Calculated properties

SevenNet-l3i5 (machine-learned potential) gives rhombohedral SnTiO3 (R-3c) an average volume per atom of 12.3 Å³/atom. r2SCAN+D3(BJ) gives rhombohedral SiCl3 (R-3) an average volume per atom of 28.3 Å³/atom. r²SCAN predicts that monoclinic NaGaSb (C2/m) has an average volume per atom of 28.1 Å³/atom. PET-MAD-S 1.6 (machine-learned potential) predicts that rhombohedral Pb2CdSnS4 (R3m) has an average volume per atom of 24.5 Å³/atom. PET-OMat-S (machine-learned potential) predicts that Lu3NiGa2Ge3 (P-62m) has an average volume per atom of 18.7 Å³/atom. BEEF-vdW gives tetragonal HgCu5 (P4/mmm) an average volume per atom of 14.1 Å³/atom. SevenNet-0 (machine-learned potential) gives ikunolite (Bi4S3) (remark: doubtful: it relaxed to a cell whose proportions differ from the given one's by over 8%) an average volume per atom of 30.2 Å³/atom. Measurements on it find a volume of 27.83 Å³/atom (diffraction). optPBE-vdW gives monoclinic C20H8N2S4 (P21) (under 4.5 GPa) an average volume per atom of 10.2 Å³/atom. As measured, C20H8N2S4 (P21) at ambient pressure has a volume of 12.16 Å³/atom (298 K, diffraction). Tersoff (force field) gives monoclinic Si7C (Pm) an average volume per atom of 17.0 Å³/atom. GFN1-xTB (tight binding) gives orthorhombic B3N2P (Fmm2) (under 2 GPa) an average volume per atom of 10.7 Å³/atom. r²SCAN gives tetragonal Y2RuZnC (P4/mmm) (under biaxial strain of -1% in the (100) plane) an average volume per atom of 18.7 Å³/atom. HSE06 predicts that rhombohedral Cd5HgSSe5 (R3) has an average volume per atom of 28.5 Å³/atom. SCAN+rVV10 predicts that hexagonal Ni2Ge (P-62m) has an average volume per atom of 11.5 Å³/atom. r2SCAN+D3(BJ) predicts that AlAsSiS (P3m1) has an average volume per atom of 22.4 Å³/atom. PBEsol gives monoclinic Cd2Hg2S3Se (Pm) (under biaxial strain of -0.75% in the (010) plane) an average volume per atom of 25.7 Å³/atom. r²SCAN gives orthorhombic Zr4TiTaN6 (Amm2) (under biaxial strain of -2% in the (100) plane) an average volume per atom of 11.1 Å³/atom.